Simulation summary

compound & space group & system & measured & method & theoretical band gap [eV] \\
\hline
PdRb₂C₂ & #164 & same cell size and shape as K₂PdC₂ & PdRb2C2 (P-3m1): optical gap 2.77 eV (at the absorption edge's inflection point, at an unstated temperature, by diffuse reflectance, on a powder) & evGW@r2SCAN & 3.0 \\
La2Ag2O5 & C2/m & - & - & r2SCAN+D4 & 0.0 \\
Al₇P₂Sb₅ & #160 & - & - & WC & 0.2 \\
InCuGeS₄ & #82 & biaxially strained by +3% in the (100) plane, cell otherwise fixed & - & r2SCAN & 1.3 \\
ZrRb₂ClI₃Br₂ & #8 & - & - & HSE06 & 3.0 \\
Na2GeBr4 & Cmmm & on the lattice of Na2SnBr4 & - & rev-vdW-DF2 & 2.6 \\
Pt₂SrBaO₆ & #38 & same cell size and shape as BaCaPt₂O₆ & - & DD-r2SCANH & 2.5 \\
Ag2SrCdCl6 & R3 & - & - & evGW0@r2SCAN & 4.7 \\
Al4Se3S3 & Cm & - & - & GW (G0W0@r2SCAN) & 2.7 \\
Na₂K₂OSe & #99 & biaxially strained by +1.6% in the (100) plane, cell otherwise fixed & - & HSE06 & 2.7 \\
SrZrN2 & R-3m & - & - & mTASK & 1.3 \\
Ga₂ZnSiAs₄ & #121 & +2% biaxial strain parallel to (100) & - & HISS & 1.8 \\
In₂MgGeN₄ & #121 & -1.5% biaxial strain parallel to (100) & - & HSE06 & 2.0 \\
Zr2Rh2AsP & P-4m2 & - & - & LDA & 1.4 \\
InZnPd₁₀ & #12 & - & - & HISS & 0.0 \\
In₃VNb₂Hf₆ & #65 & - & - & HSE06 & 0.0 \\